Compound  Space group  System  Theory  Remark  Volume [Å³ per atom]  measured
InS  I4/mcm  -  MACE-MPA-0 (machine-learned potential)  -  27  InS (Pnnm): volume = 23.29 Å³/atom (diffraction)
RhCoAl2  C2/m  -  DFT-PBEsol  not the ground state  13  -
BaCaTi2O6  P4/mmm  pressure: 4 GPa  DFT (r2SCAN)  -  12  -
WMo5  P4/mmm  uniaxial strain ∥ [001]: -1.6%  EAM (force field)  -  16  -
CrCoAs  P4/nmm  ε_biax = +1.5% in the (001) plane  PET-OMat-S (machine-learned potential)  -  13  -
GeSb2Te4  I-4m2  pressure: 1.5 GPa  DFT (r2SCAN)  -  31  -
SnGeO2  P4/nmm  -  r²SCAN+rVV10  -  15  -
InAl3P2As2  I212121  -  PET-OMat-S (machine-learned potential)  -  23  -
ZrTiNbN3  Imm2  ε_biax = +0.8% in the (001) plane  DFT-PBE  -  11  -
orthorhombic Ba2LaCu3O7  -  uniaxial strain ∥ [001]: +1%  PET-OMAD-S (machine-learned potential)  -  14  -
PbHgSe2  P3m1  -  PET-OMat-S+D3(BJ) (machine-learned potential)  -  32  -
gray antimony (Sb)  -  -  DFT-PBEsol  -  30  volume = 30.14 Å³/atom (diffraction)
monoclinic ZrO2  P21/c  -1.2% uniaxial strain along [100]  SevenNet-l3i5 (machine-learned potential)  -  12  unstrained ZrO2 (P21/c): volume = 11.73 Å³/atom (298 K, diffraction)
BaSrZr2O6  Amm2  -  MACE-MPA-0+D3(BJ) (machine-learned potential)  -  15  -
Pt2Si  I4/mmm  ε_biax = +3.6% in the (110) plane  vdW-DF  -  17  unstrained Pt2Si (I4/mmm): volume = 15.49 Å³/atom (diffraction)
BaH2  Fm-3m  -  PET-OMat-S (machine-learned potential)  -  21  BaH2 (Pnma): volume = 18.54 Å³/atom (diffraction)
Cd3Se2Te  P3m1  ε_biax = +1% in the (0001) plane  DFT-PBEsol  -  30  -
CoNiCu2  Imm2  uniaxial strain ∥ [001]: +3%  EAM (force field)  -  12  -
Co3NiFe4  Im-3m  -4.5% uniaxial strain along [001]  DFT-PBE  -  11  -
CdHgSe2  P-4m2  -0.5% biaxial strain in the (001) plane  PBE+D3(BJ)  -  29  -
tetragonal Nb5Ge3  -  -  DFT-PBE  -  17  -
Nb2WTiO8  Pm  ε_biax = -0.8% in the (001) plane  MACE-MPA-0 (machine-learned potential)  -  12  -
TaSiC2  P3m1  -  DFT (LDA)  -  12  -
GeO2  C2/c  -  DFT-PBE  -  16  GeO2 (P42/mnm): volume = 9.20 Å³/atom (diffraction)